Computed values

Sc2C in R-3m, no. 166, in the Y2C lattice / GGA-PBEsol / density of states N(E) averaged over approximately E_F ± 0.2 eV 1.265 states/eV per atom / average v_F 1.913 10⁵ m/s
RbI in F-43m, no. 216 / RPA@r²SCAN / ΔE relative to the B1 phase 152.6 meV/atom
Sr2YLuAg2Se6 in Cm, no. 8 / optB88-vdW (remark: doubtful: it includes the strain energy of another functional's geometry) / mixing energy relative to SrYAgSe3 and SrLuAgSe3 in the C2/m structure -0.060 meV/atom
LaNiSb in P6_3/mmc, no. 194 / PET-OMat-S (machine-learned potential) (remark: without LO-TO splitting) / ω_max(Γ) 207 cm⁻¹
LT-TiPtGe / DSH / calculated band gap E_g 1.35 eV
K2TeO4 in I4/mmm, on the lattice of Rb2TeO4 / HSE06 / calculated lowest direct band-gap energy E_dir 3.446 eV
La2Br4ICl in Amm2 / HSE06 / calculated band gap E_g 3.45 eV
Sc2PdCuAl4 in Amm2, no. 38, in the Y2PdCuAl4 lattice / HSE06 / calculated band gap E_g 0.00 eV
Ti3MoAl2C2 in P3m1, no. 156 / GGA-PBEsol / second-order elastic constant C33 299.5 GPa / second-order elastic constant C44 129.9 GPa / polycrystalline Poisson's ratio ν (Hill average) 0.190 / isotropic aggregate V_P 8.179 km s⁻¹ / transverse elastic wave velocity in the polycrystal 5.060 km s⁻¹ / Debye temperature from elastic constants 699.9 K
Rh2Cu3 in R-3m, no. 166, +1.5% (0001) biaxial strain, out-of-plane dimension fixed / GGA-PBEsol (remark: without LO-TO splitting) / ω_max(Γ) 246 cm⁻¹
Cd2SnSiAs4 in I-42m, no. 121 / LDA / E_form -0.04 eV atom⁻¹
Co2AuCu in P4/mmm, no. 123 / TPSS / net magnetization 0.89 Bohr magnetons per atom
Hg2SSe in P-4m2, no. 115 / r²SCAN / lowest optical phonon frequency at Γ (imaginary shown as negative) 15.09 cm⁻¹
TiPdCuAu in I-4m2, no. 119 / GGA-PBEsol / second-order elastic constant C12 171.7 GPa / second-order elastic constant C13 148.2 GPa / second-order elastic constant C33 248.1 GPa / second-order elastic constant C44 76.29 GPa / largest single-site spin moment (m_max) 0.310 μ_B / unscreened plasma energy averaged over polarisation directions 3.475 eV
Cs2O in Fm-3m, no. 225, in the Rb2O lattice / LDA (VWN) / calculated lowest direct band-gap energy E_dir 1.855 eV [experiment: unstrained Cs2O (R-3m): smallest direct gap = 2.2 eV (powder, 4.2 K, optical absorption)]
B5N3PAs in Imm2, no. 44, pressure: 6 GPa / GW (G0W0 from HSE06) / calculated lowest direct band-gap energy E_dir 1.526 eV
Pb2CuS3 in Immm, no. 71 / r²SCAN+SOC / density of states N(E) averaged over approximately E_F ± 0.2 eV 0.155 states/eV per atom
BaMn2Bi2 in P-3m1, no. 164 / HSE06 (remark: not the ground state) / net magnetization 2.00 Bohr magnetons per atom
InAlS3 in R3c, no. 161, uniaxially strained by -4.5% along [0001], zero transverse strain / DSH / calculated band gap E_g 3.14 eV
RhCuTe4 in P2/m, at 2 GPa / OFR2 / density of states N(E) averaged over approximately E_F ± 0.2 eV 0.381 states/eV per atom
RbVOBr3Cl in P1, no. 1 / GGA-PBEsol / modulus of rigidity (Hill average) 4.64 GPa / E_VRH 11.76 GPa / highest Gamma-point phonon wavenumber of the calculated cell 1026 cm⁻¹ / mixing energy relative to RbVOBr4 and RbVOCl4 in the C2 structure -0.741 meV/atom / polycrystalline Poisson's ratio ν (Hill average) 0.266 / isotropic aggregate V_P 1.988 km s⁻¹
MnNb2Rh3 in P4/mmm, no. 123 / r²SCAN+rVV10 (remark: not the ground state) / net magnetization 0.74 Bohr magnetons per atom
NaO in P-6m2, no. 187 / DD-r²SCANH / calculated lowest direct band-gap energy E_dir 6.562 eV
ZrSn2SSe5 in P3m1, on the lattice of TiSn2SSe5 / r²SCAN+rVV10 / lowest optical phonon frequency at Γ (imaginary shown as negative) 21.54 cm⁻¹